{"formula": "HgZn5S3Se3", "sg": "Pm, no. 6", "case": "neutral V_{Se} (site 2 of 3), 24-atom cell", "xc": "DFT-r2SCAN", "calculated maximum gap around the Fermi energy [eV]": 1.518, "calculated gap between the highest occupied and lowest unoccupied levels [eV]": 1.518}
{"formula": "CsInBr3", "sg": "R-3", "xc": "MACE-MPA-0 (machine-learned potential)", "cell volume per atom [Å^3/atom]": 40.2}
{"formula": "CuAl2-type AgIn2", "case": "Lu_{In}, 1 in 16", "xc": "DFT-PBEsol", "substitution energy [eV]": -0.86}
{"formula": "Zr2Ir3PtSi4", "sg": "P-4m2, no. 115", "case": "neutral V_{Ir} (5-fold site), 40-atom cell", "xc": "DFT-r2SCAN", "average outward breathing displacement of the defect's nearest neighbours [angstrom]": -0.216, "maximum host-atom displacement [angstrom]": 0.243}
{"formula": "ScAuCuGa(110) surface", "sg": "F-43m, no. 216", "case": "8.9 Å film", "xc": "r2SCAN+SOC", "vacuum work function [eV]": 4.06}
{"formula": "Tl4InI5", "sg": "Immm, no. 71", "xc": "r2SCAN+rVV10", "calculated band gap [eV]": 1.85}
{"formula": "MgMn2Pd5", "sg": "I4/mmm, no. 139", "xc": "r2SCAN+rVV10", "near-Fermi-level density of states (DOS, window half-width ≈ 0.4 eV) [states/eV per atom]": 0.313, "maximum site-projected spin moment [μ_B]": 4.196}
{"formula": "Sr2ZnO3", "sg": "C2/c", "case": "(001) surface, 17.7 Å film", "xc": "DFT (LDA)", "remark": "doubtful: it includes the strain energy of another functional's geometry", "E_surf [J/m²]": 1.14}
{"formula": "Sn3PtS3Se5", "sg": "P3m1, no. 156", "case": "Zr_{Pt}, 1 in 4", "xc": "r2SCAN+rVV10", "unit-cell edge length a [angstrom]": 3.737, "lattice parameter c [angstrom]": 24.06, "doped-site bond distance d_avg, averaged over the 6 nearest neighbours [angstrom]": 2.665, "ΔV/V (per-atom volumes) [%]": 1.764}
{"formula": "Hf4PdCu(110) surface", "sg": "P4/mmm, no. 123", "case": "9.0 Å film", "xc": "DFT-PBEsol", "near-Fermi-level density of states (DOS, window half-width ≈ 0.2 eV) [states/eV per atom]": 0.933}
{"formula": "Au2Al(010) surface", "sg": "Cmc2_1, no. 36", "case": "17.7 Å film", "xc": "DFT-PBEsol", "E_surf [J/m²]": 1.33}
{"formula": "3R-calcium digermanide", "xc": "r2SCAN+rVV10", "near-Fermi-level density of states (DOS, window half-width ≈ 0.2 eV) [states/eV per atom]": 0.160, "average vF [10⁵ m/s]": 4.432}
{"formula": "LuMoO4Cl(010) surface", "sg": "P-1, no. 2", "case": "11.9 Å film", "xc": "DFT-r2SCAN", "electron affinity χ [eV]": 5.19}
{"formula": "GaAlNP", "sg": "Pmn21", "case": "neutral Al interstitial, 32-atom cell", "xc": "DFT-PBEsol", "maximum host-atom displacement [angstrom]": 1.618}
{"formula": "Rb2NaMnO4(010) surface", "sg": "P2_1/m, no. 11", "case": "5.9 Å film", "xc": "HSEsol", "electron affinity χ [eV]": 1.24}
{"formula": "YWN3", "sg": "Pmc21", "case": "(010) surface, 5.9 Å film", "xc": "DFT-HSE06", "calculated band gap [eV]": 2.44}
{"formula": "MnFe2Ni3(100) surface", "sg": "C2/m, no. 12", "case": "11.1 Å film", "xc": "SOGGA", "vacuum work function [eV]": 4.19}
{"formula": "Ga9Al6P3As10Te2", "sg": "P1, no. 1", "case": "far pair", "xc": "SevenNet-0+D3(BJ) (machine-learned potential)", "energy of the pair relative to the two isolated defects [eV]": 0.059}
{"formula": "Cu7P", "sg": "Fm-3m, no. 225", "case": "neutral V_{Cu} (next to 10 Cu and 2 P), 32-atom cell", "xc": "DFT-PBEsol", "near-Fermi-level density of states (DOS, window half-width ≈ 0.4 eV) [states/eV per atom]": 0.298}
{"formula": "WCoGe", "sg": "Pnma", "xc": "BLYP", "remark": "doubtful: it includes the strain energy of another functional's geometry", "enthalpy of formation [eV per atom]": 0.21}
{"formula": "bcc gold", "xc": "DFT-HSE06", "calculated band gap [eV]": 0.00, "experimental value": "Au (Fm-3m): band gap = 0 eV (a metal, no gap)"}
{"formula": "Pd2CuAl(100) surface", "sg": "I4/mmm, no. 139", "case": "6.0 Å film", "xc": "vdW-DF2", "remark": "doubtful", "near-Fermi-level density of states (DOS, window half-width ≈ 0.2 eV) [states/eV per atom]": 0.282}
{"formula": "CaNi2P4(010) surface", "sg": "Fddd, no. 70", "case": "9.2 Å film", "xc": "DFT-r2SCAN", "E_surf [J/m²]": 1.08}
{"formula": "RhPtAg", "sg": "P4/nmm", "xc": "PET-OMAD-S (machine-learned potential)", "elastic constant C44 [GPa]": 79.51, "ν (Hill average)": 0.318}